Calculations on Cs2(ClO4)2·H2O (P1) with HSE yield a calculated band gap of 7.62 eV.
Calculations on Al4Ga2O9 (P-3c1) with DD-r²SCANH with spin-orbit coupling yield a calculated band gap of 8.36 eV.
Calculations on AlCu3S3 (P-31m) with HSE yield a calculated band gap of 1.18 eV.
With HSE, we obtain for LiOH·H2O (Pm) a calculated band gap of 6.84 eV.
Calculations on MnCoCsF6 (C2/m) with r²SCAN+U yield a calculated band gap of 1.56 eV.
Calculations on sodium borohydride (Cc) with GGA-PBE yield a calculated band gap of 6.20 eV.
Calculations on Be2CaAs2 (P-3m1) with HSE yield a calculated band gap of 1.26 eV.
Calculations on cesium dichlorobromide (R-3m) with HSE yield a calculated band gap of 3.62 eV.
Calculations on Rb2CuTaSe4 (F222) with HSE yield a calculated band gap of 2.59 eV.
Calculations on Mo2Si2N5 (P63/mmc) with r²SCAN yield a calculated band gap of 0.00 eV.
Calculations on Mg(ClO4)2·2H2O (C2/m) with r²SCAN+rVV10 yield a calculated band gap of 6.30 eV.
With r²SCAN, we obtain for ZnBeEu2Si2 (Pmmn) a calculated band gap of 0.00 eV.
With HSE, we obtain for CaBe(CO3)2 (C2) a calculated band gap of 7.12 eV.
With r²SCANh, we obtain for alabandite (manganese sulfide) a calculated band gap of 2.76 eV.
Calculations on Bi2MgO6 (P-31m) (no spin) with r²SCANh yield a calculated band gap of 1.83 eV. Experiment gives Bi2MgO6 (P42/mnm) an optical gap of 1.8 eV (diffuse reflectance).
With r²SCAN+rVV10, we obtain for diamminenickel(II) chloride (Cm) a calculated band gap of 2.30 eV.
With r²SCAN+rVV10, we obtain for Si4BiAs5 (Cm) a calculated band gap of 1.11 eV.
Calculations on LiMnWCl6 (P312) with r²SCAN+U yield a calculated band gap of 4.18 eV.
Calculations on LiSr2AuP2 (P-6m2) with HSE yield a calculated band gap of 0.34 eV.
Calculations on HgTaNbO6 (Pc) with HSE yield a calculated band gap of 4.53 eV.
With r²SCAN+rVV10, we obtain for clinopyroxene-type lithium metavanadate a calculated band gap of 3.42 eV. Measurements on LiVO3 (C2/c) find a band gap of 3.1 eV (powder, 295 K, diffuse reflectance).
With HSE06+D3, we obtain for bismuth oxyselenide (C2/m) a calculated band gap of 1.46 eV.
With HSEsol, we obtain for BiCs3O3 (P213) a calculated band gap of 4.23 eV.
Calculations on MgZn2P2 (F-43m) with HSEsol yield a calculated band gap of 0.98 eV.
Calculations on Ti3Lu (P63/mmc) with r²SCAN yield a calculated band gap of 0.00 eV.
With HSE, we obtain for ThAl2CaO6 (Pmn21) a calculated band gap of 7.00 eV.
With r²SCAN+rVV10, we obtain for manganese(III) chloride (R3) a calculated band gap of 0.56 eV.
With HSE, we obtain for Gd3RbO4F2 (P21/m) a calculated band gap of 4.89 eV.
With HSE, we obtain for CuAsF6 (R-3m) a calculated band gap of 3.20 eV.
With HSE, we obtain for cubic rubidium tin bromide a calculated band gap of 0.64 eV.
With r²SCAN, we obtain for SrAc2P2 (P4/nmm) a calculated band gap of 0.00 eV.
With HSE, we obtain for BiPbNaTe3 (Cm) a calculated band gap of 0.81 eV.